DFT results

Cr3O8 [C2/m, #12] by r²SCAN+U+rVV10 => average volume per atom 12.4 Å³/atom
CeZr2Pb [Cmcm, #63] by r2SCAN meta-GGA => average volume per atom 28.0 Å³/atom
La2Sn2O7 (lanthanum stannate) [P-1, #2] by r2SCAN meta-GGA => average volume per atom 14.8 Å³/atom
CdAlSbS [R3m, #160] by HSE06+D3 => average volume per atom 26.2 Å³/atom
Zn3In2Se6 [R3, #146] by r2SCAN meta-GGA => average volume per atom 25.7 Å³/atom
Cu3TaTe4 (copper tantalum telluride) [P-43m, #215] by r²SCAN+rVV10 => average volume per atom 25.8 Å³/atom
MnPtAl [P-62m, #189] by r2SCAN meta-GGA => average volume per atom 15.2 Å³/atom
CdGa2GeAs4 [I-42m] by r²SCAN+rVV10 => average volume per atom 23.7 Å³/atom
ZrSiTe4 [Cmc2_1, #36] by vdW-DF3-opt2 => average volume per atom 28.6 Å³/atom
ZrV2H4 [I41/a] by r2SCAN meta-GGA => average volume per atom 8.3 Å³/atom
CaPdIn2 [Cmcm, #63] by r2SCAN meta-GGA => average volume per atom 22.7 Å³/atom
hexagonal WSi2 [P6222] by r2SCAN meta-GGA => average volume per atom 13.3 Å³/atom; vs observed: WSi2 (I4/mmm): volume 13.48 Å³/atom (diffraction)